Simulation summary

r2SCAN meta-GGA run on tetragonal Cd2GeSe4 (I-42m), +2.4% biaxial strain in the (001) plane finished: lowest ω_opt(Γ) (< 0 if imaginary) = 50.22 cm-1, average high-frequency dielectric constant = 6.093, static refractive index n(0) averaged over directions = 2.468
DD-RSH-CAM run on monoclinic Sr2ZnO2Br2 (C2/m) finished: theoretical electronic band gap = 6.54 eV
HSE06 hybrid DFT run on CuAl4 (R-3m) (remark: without LO-TO splitting) finished: ω_max(Γ) = 321 cm-1
r2SCAN meta-GGA run on monoclinic Na2HfZr3N6 (Cm) finished: volume = 12.8 Å³/atom
vdW-DF-cx run on rhombohedral lanthanum ferrite (R-3c) (remark: doubtful) finished: volume = 11.3 Å³/atom; vs experiment: LaFeO3 (Pnma): volume 12.10 Å³/atom (50 K, diffraction)
r2SCAN+D3(BJ) run on monoclinic HfZr2S3Te3 (Cm) finished: heat of formation = -1.45 eV/atom
r2SCAN meta-GGA run on Zn4BiTeSBr (I-4m2) finished: DOS within ~0.2 eV of E_F = 0.223 states/eV per atom
HISS run on tetragonal Ba6AlGaO10 (I-42m) finished: volume = 16.8 Å³/atom
PET-OMAD-S+D3(BJ) (machine-learned potential) run on Cd5ZnS4Se2 (P3m1) finished: isotropic shear modulus μ (Hill approximation) = 15.82 GPa, Hill Young's modulus E_H = 43.78 GPa, elastic tensor component C11 = 81.08 GPa, elastic tensor component C12 = 52.63 GPa, elastic tensor component C13 = 47.94 GPa, elastic tensor component C33 = 107.4 GPa
PET-OMAD-S+D3(BJ) (machine-learned potential) run on TeSeO6 (R-3), +2.4% uniaxial strain along [0001], other dimensions held finished: strain energy per atom = 4.988 meV per atom, uniaxial normal stress (compression negative) = 6.206 GPa
DFT (PBEsol) run on LaCu2BiO2Se2 (P4mm), +1.5% biaxial strain in the (100) plane, other dimensions held finished: lowest ω_opt(Γ) (< 0 if imaginary) = 39.34 cm-1
r2SCAN meta-GGA run on tetragonal Zr4RuPd (P4/mmm) finished: volume = 19.5 Å³/atom
r2SCAN+D3(BJ) run on calcium metagermanate perovskite (Pnma), +1% uniaxial strain along [001], other dimensions held finished: static relative permittivity = 18.3; vs experiment: CaGeO3 (perovskite, Pnma): static permittivity 25 (approximate, decompressed high-pressure phase, infrared reflectivity)
r2SCAN meta-GGA run on Sr2CuZnO4 (P4/mmm), +2% biaxial strain in the (001) plane finished: ε_zz (z normal to the (001) plane) = -0.976 %
MACE-MPA-0 (machine-learned potential) run on rhombohedral Ta2Fe3Mn (R-3m) finished: B_0 = 205 GPa
SevenNet-l3i5 (machine-learned potential) run on trigonal SnGe5 (P3m1), at 6 GPa finished: volume = 23.4 Å³/atom
HSE06 hybrid DFT run on half-Heusler ScAuSn finished: theoretical electronic band gap = 0.31 eV
r2SCAN+D3(BJ) run on tetragonal KLiGa2S4 (I-4) finished: electron effective mass = 0.37 m₀
RS-DDH run on Pb4CaTe5 (I4/mmm) finished: theoretical electronic band gap = 1.23 eV
DFT-LDA run on CsRbNa2S2 (P4mm) finished: volume = 26.7 Å³/atom
r2SCAN meta-GGA run on ZrTiAg (I4mm), +1% uniaxial strain along [100] finished: DOS within ~0.2 eV of E_F = 0.573 states/eV per atom, mean magnitude of the group velocity on the Fermi surface = 3.581 10⁵ m/s, strain energy per atom = 0.610 meV per atom, uniaxial normal stress (compression negative) = 1.049 GPa
r2SCAN meta-GGA run on γ-molybdenum monocarbide, +3% biaxial strain in the (10-10) plane, other dimensions held finished: lowest ω_opt(Γ) (< 0 if imaginary) = 403.7 cm-1
DFT (PBEsol) run on Ba2ZnH6 (P-3m1) finished: electron effective mass = 0.36 m₀
r2SCAN+D3(BJ) run on Sc2SSeTe (P21/m) finished: heat of formation = -1.84 eV/atom